DFT results

1. TaWMoN3 (R3), +1.5% uniaxial strain along [0001], other dimensions held: DFT (r2SCAN) density of states within about 0.4 eV of the Fermi level 0.420 states/eV per atom, energy relative to the unstrained cell 5.407 meV/atom, uniaxial stress, positive in tension 11.38 GPa
2. F6LiOs (R-3): DFT (PBEsol) largest spin moment on one atom 1.347 μB
3. Ag2LuO4 (I41/a): N12 (remark: doubtful: it includes the strain energy of another functional's geometry) formation energy -1.23 eV per atom
4. Pd6Si (P4/mmm): OFR2 density of states within about 0.2 eV of the Fermi level 0.580 states/eV per atom
5. Cu2Rb2STe (Amm2), uniaxial strain ε = -3% along [010]: hybrid DFT (HSE06) volume 34.7 Å³ per atom
6. V2ReS6 (Cm), +1.5% uniaxial strain along [010]: r2SCAN+D3(BJ) longest distance from V to its first shell of neighbours 2.347 Å, mean transverse strain -0.334 %
7. AlAsIn2P2 (P3m1): GFN1-xTB (tight binding) (remark: without LO-TO splitting) highest zone-center phonon 386 cm⁻¹
8. Br6K2LiSc (I4/m), biaxially strained by -0.75% in the (001) plane: r2SCAN0 calculated band gap 5.64 eV
9. C18H10Cl2O2S2 (P-1), uniaxial strain ε = -3.6% along [100]: HISS calculated band gap 2.19 eV; vs experiment: unstrained C18H10Cl2O2S2 (P-1): optical gap 2.08 eV (295 K, optical spectroscopy)
10. CoC4N2H4Br2 (Cmmm): rVV10 largest spin moment on one atom 0.860 μB
11. BaSiO3 (P212121), -1.2% biaxial strain in the (100) plane: HSE06+BSE refractive index at 589 nm with excitons 1.786; vs experiment: unstrained BaSiO3 (P212121): refractive index 1.67
12. C8H4N2 (P21/c), under 1.5 GPa: HSE06+D3 longest distance from H to its first shell of neighbours 1.080 Å, change in volume -9.597 %